DFT results

GaSc2N3 [No. 63], +1.5% (100) biaxial strain by DFT-PBEsol => energy relative to the unstrained structure 4.324 meV/atom, average in-plane stress (tensile positive) 3.840 GPa
YNi4SnAl2 [No. 166], lattice parameters set to YNi4GaAl2 values by DFT-PBEsol => K0 149 GPa
V3Cr2Al [P4/mmm] by DFT-PBEsol => lowest zone-center optical phonon frequency (negative if imaginary) 92.98 cm⁻¹
RbCo3O6 [No. 12], under biaxial strain of +2% in the (010) plane, other dimensions fixed by DFT-PBEsol => electronic DOS in a window of about ±0.2 eV centered on the Fermi energy 0.670 states/eV per atom, spin polarization near the Fermi level -87.93 %, maximum atom-resolved spin moment 0.547 Bohr magnetons, energy relative to the unstrained structure 4.900 meV/atom, average in-plane stress (tensile positive) 3.202 GPa
ordered GaSc0.5Al1.5N2P [No. 8], -1% (001) biaxial strain by MACE-MPA-0 (machine-learned potential) => energy relative to the unstrained structure 1.578 meV/atom, average in-plane stress (tensile positive) -1.737 GPa
CaReSb2 [No. 129] by LAK => electronic DOS in a window of about ±0.2 eV centered on the Fermi energy 0.537 states/eV per atom
Zr2FeIr2CoAl2 [No. 115], +1% [001] uniaxial strain by DFT-PBEsol => a 4.338 Å, c-axis lattice parameter 6.234 Å, crystal density 10.41 g/cm3, average nearest-neighbor distance ⟨dNN⟩ 2.670 Å, shortest center-to-vertex distance in the Fe coordination polyhedron 2.669 Å, distance from Fe to its farthest first-shell neighbor 2.670 Å
Ta2PdS6 [No. 12], +2% (100) biaxial strain by HSEsol => theoretical energy band gap 0.42 eV; vs experimental value: Ta2PdS6 (C2/m): band gap = 0.82 eV (nanostructure, 3 layers)